First-principles data

Q: What does optB88-vdW give for CoPt2NiAl4 (No. 107) (remark: doubtful: it includes the strain energy of another functional's geometry)?
A: The formation energy per atom is -0.77 eV per atom.

Q: What does PBEsol give for HfGeSi2O8 (No. 6)?
A: The formation energy per atom is -2.66 eV per atom.

Q: What does vdW-DF2 give for Hf2ZrGeO8 (No. 25) (remark: doubtful: it includes the strain energy of another functional's geometry)?
A: The formation energy per atom is -3.14 eV per atom.

Task: estimate the PBE result for NiWSi4 (F222) (remark: doubtful: it includes the strain energy of another functional's geometry).
Answer: formation energy per atom 0.01 eV per atom

Q: What does LDA give for Hf2ZrTiO8 (No. 25) (remark: doubtful: it includes the strain energy of another functional's geometry)?
A: The formation energy per atom is -3.69 eV per atom.

Q: What does PBE give for ZrNbCN (No. 123)?
A: The formation energy per atom is -1.13 eV per atom.

Task: estimate the SevenNet-l3i5 (machine-learned potential) result for antiperovskite La3InN.
Answer: formation energy per atom -0.90 eV per atom

Q: What does PBE give for L11 NiCu (remark: doubtful: it includes the strain energy of another functional's geometry)?
A: The formation energy per atom is 0.04 eV per atom.

Q: What does PBE give for NaMn2InTe4 (No. 121)?
A: The formation energy per atom is -0.34 eV per atom.

Q: What does vdW-DF-cx give for Sc2Bi2AsCl (No. 156) (remark: doubtful: it includes the strain energy of another functional's geometry)?
A: The formation energy per atom is -0.69 eV per atom.

Task: estimate the SevenNet-0 (machine-learned potential) result for ordered Hf0.5Ti0.5O2 (No. 14).
Answer: formation energy per atom -3.30 eV per atom
As measured, HfTiO4 (orthorhombic alpha-PbO2 type, disordered, Pbcn) has a formation enthalpy of -2034 kJ/mol, or -3.513 eV/atom (powder, 298 K, oxide-melt solution calorimetry with tabulated oxide enthalpies).

Q: What does PBEsol give for MnP-type PdGe (No. 62)?
A: The formation energy per atom is -0.51 eV per atom.

Task: estimate the PBEsol result for Sn4SSe2Te (No. 25).
Answer: formation energy per atom -0.38 eV per atom

Task: estimate the PBEsol result for PbLaAlO4 (I4mm).
Answer: formation energy per atom -2.69 eV per atom

Task: estimate the r2SCAN result for orthorhombic perovskite BaZrS3.
Answer: formation energy per atom -2.17 eV per atom

Task: estimate the r2SCAN result for Y2TiAlO6 (No. 123) (remark: doubtful: it includes the strain energy of another functional's geometry).
Answer: formation energy per atom -3.36 eV per atom

Q: What does PET-OMat-S (machine-learned potential) give for LiH (No. 225)?
A: The formation energy per atom is -0.44 eV per atom.
Experimentally, LiH (Fm-3m) has a formation enthalpy of -0.4698 eV/atom (298 K, heats of hydrolysis of LiH and Li in a closed bomb calorimeter).

Task: estimate the AM05 result for Co2PtNi5 (No. 123).
Answer: formation energy per atom -0.01 eV per atom

Q: What does PBE give for MgAg6Cl8 (Fm-3m) (remark: doubtful: it includes the strain energy of another functional's geometry)?
A: The formation energy per atom is -0.71 eV per atom.

Q: What does LAK give for Mg3Zn5S7Se (No. 156) (remark: doubtful: it includes the strain energy of another functional's geometry)?
A: The formation energy per atom is -1.29 eV per atom.

Task: estimate the rVV10 result for Mg3GeO4 (No. 8).
Answer: formation energy per atom -2.36 eV per atom

Q: What does SCAN give for Ta3TiVC5 (No. 107) (remark: doubtful: it includes the strain energy of another functional's geometry)?
A: The formation energy per atom is -0.69 eV per atom.

Q: What does SCAN give for Li2RhInO4 (No. 164)?
A: The formation energy per atom is -1.60 eV per atom.

Q: What does PBE+U give for ErGd2Pt2Al9 (No. 71)?
A: The formation energy per atom is -0.68 eV per atom.

Q: What does RPBE+D3 give for phenacite-type Ge3N4 (remark: doubtful: it includes the strain energy of another functional's geometry)?
A: The formation energy per atom is 0.06 eV per atom.
As measured, Ge3N4 (phase not stated) has a formation enthalpy of -65.27 kJ/mol (298 K).

Q: What does r2SCAN+D3(BJ) give for AgBiF4 (No. 166)?
A: The formation energy per atom is -2.06 eV per atom.

Task: estimate the r2SCAN result for TcNBr (P-6m2) (remark: doubtful: it includes the strain energy of another functional's geometry).
Answer: formation energy per atom 0.46 eV per atom

Q: What does PBEsol give for Ba2AlTaO6 (No. 225)?
A: The formation energy per atom is -3.12 eV per atom.

Task: estimate the RPBE result for m-HfO2 (remark: doubtful: it includes the strain energy of another functional's geometry).
Answer: formation energy per atom -3.38 eV per atom
In experiments on it, the formation enthalpy is -1144.7 kJ/mol, or -3.9547 eV/atom (monoclinic, 298 K).

Task: estimate the PBE result for SmFe5In (No. 194).
Answer: formation energy per atom -0.02 eV per atom

Task: estimate the r2SCAN result for NaBaHfBiO6 (F-43m) (remark: doubtful: it includes the strain energy of another functional's geometry).
Answer: formation energy per atom -2.48 eV per atom

Q: What does MACE-MPA-0+D3(BJ) (machine-learned potential) give for MgZn2O3 (No. 186)?
A: The formation energy per atom is -2.00 eV per atom.